{"formula": "YAlCO", "sg": "R-3m", "xc": "LDA", "mean atomic volume [Å3/atom]": 12.8}
{"formula": "intermetallic TiNiAl", "sg": "P63/mmc", "xc": "PBEsol", "mean atomic volume [Å3/atom]": 13.5}
{"formula": "SrCa4O5", "sg": "C2/m", "xc": "r2SCAN", "mean atomic volume [Å3/atom]": 14.5}
{"formula": "ordered AlAs0.6Sb0.4", "sg": "R3m", "xc": "PET-MAD-S 1.6+D3(BJ) (machine-learned potential)", "mean atomic volume [Å3/atom]": 25.1}
{"formula": "intermetallic LaZnAl", "sg": "Imm2", "case": "(001) in-plane biaxial strain of +2%", "xc": "HSE06", "mean atomic volume [Å3/atom]": 23.9}
{"formula": "wolframite-type ScTaO4", "xc": "PET-MAD-S 1.6 (machine-learned potential)", "mean atomic volume [Å3/atom]": 11.6}
{"formula": "CaScP", "sg": "P4/nmm", "xc": "OFR2", "mean atomic volume [Å3/atom]": 21.6}
{"formula": "KAuCl2 (potassium gold chloride)", "sg": "P63/mmc", "xc": "PBEsol", "mean atomic volume [Å3/atom]": 37.6}
{"formula": "intermetallic AuIn2", "sg": "I4/mcm", "observed": "AuIn2 (Fm-3m): volume = 22.91 Å³/atom (diffraction)", "xc": "HSE06", "mean atomic volume [Å3/atom]": 22.3}
{"formula": "intermetallic CoNi2Ga", "sg": "P4/mmm", "case": "-3% [001] uniaxial strain", "xc": "r2SCAN", "mean atomic volume [Å3/atom]": 11.3}
{"formula": "Zr6Cr3CuIr2", "sg": "Cmmm", "xc": "SevenNet-0 (machine-learned potential)", "mean atomic volume [Å3/atom]": 17.5}
{"formula": "NiSi (nickel silicide)", "sg": "P63/mmc", "observed": "NiSi (Pnma): volume = 12.15 Å³/atom (diffraction)", "xc": "PBEsol", "mean atomic volume [Å3/atom]": 12.4}
{"formula": "SrPbAlNbO6", "sg": "F-43m", "xc": "PBEsol", "mean atomic volume [Å3/atom]": 11.9}
{"formula": "Bi2OSe2", "sg": "Cmc21", "xc": "vdW-DF2", "mean atomic volume [Å3/atom]": 27.9}
{"formula": "NaIrSe2 (sodium iridium selenide)", "sg": "R-3m", "xc": "r2SCAN+SOC", "mean atomic volume [Å3/atom]": 20.5}
{"formula": "GaAl3N3As", "sg": "P3m1", "xc": "PET-OMAD-S (machine-learned potential)", "mean atomic volume [Å3/atom]": 13.1}